As measured, bulk Pd (phase not stated) has a band gap of 0 eV (a metal, no gap). With PBE, we obtain for hcp palladium (10-10) (4.8 Å film) a calculated band gap of 0.00 eV. In experiments on TiO2 (Pbcn), the band gap is 3.18 eV (powder, nanostructure, valence-loss EELS and UV-VIS diffuse reflectance). Calculations on titanium dioxide-II (100) (9.1 Å film) with r2SCAN yield a calculated band gap of 2.83 eV. With HSE06@PBE, we obtain for monoclinic Al3InN8SbY3 (Pm) a calculated band gap of 2.22 eV. Calculations on monoclinic iron gallium arsenide Fe2GaAs (100) (P21) (13.6 Å film) with PBE (remark: doubtful) yield a calculated band gap of 0.00 eV. In experiments on Sb2Se3 (Pnma), the band gap is 1.15 eV. With HSE06@PBE, we obtain for antimonselite (antimony selenide) a calculated band gap of 1.26 eV. With PBEsol, we obtain for orthorhombic titanium nickel germanide TiNiGe (100) (Pnma) (12.4 Å film) a calculated band gap of 0.00 eV. With PBE, we obtain for InGa2Al2As4P (Cm) a calculated band gap of 0.73 eV. With HSE06, we obtain for a 2D sheet of BiSbSc2Te6 a calculated band gap of 1.36 eV. Calculations on a sheet of PtPdSe2TeS with PBE yield a calculated band gap of 1.31 eV. In the lab, bulk NiS (hexagonal NiAs-type, low-temperature phase, P63/mmc) shows a band gap of 0.15 eV (single crystal, optical reflectivity). Calculations on alpha-nickel(II) sulfide (10-10) (12.0 Å film) with PBE yield a calculated band gap of 0.00 eV. Calculations on hexagonal ordered Si0.5Sn0.5 (P63mc) with PBEsol (remark: doubtful: the gap is so narrow that the bands may be crossed or inverted) yield a calculated band gap of 0.12 eV. Experiment gives CsH (Fm-3m) a band gap of 4.4 eV (at zero pressure). With HSE06, we obtain for the (110) surface of CsCl-type CsH (Pm-3m) (10.9 Å film) a calculated band gap of 2.66 eV. Calculations on orthorhombic BrCsKNO8 (F222) with PBE yield a calculated band gap of 0.00 eV. With LDA, we obtain for Fe4SeTe3 (Fmm2) a calculated band gap of 0.00 eV. With PBE, we obtain for monoclinic BiBrCdS2 (100) (C2/m) (19.9 Å film) a calculated band gap of 0.76 eV. When bulk CoFe (phase not stated) is measured, the band gap is 0 eV (metallic, no gap). With PBE, we obtain for the (11-20) surface plane of hexagonal CoFe intermetallic (P-6m2) (3.6 Å film) a calculated band gap of 0.00 eV.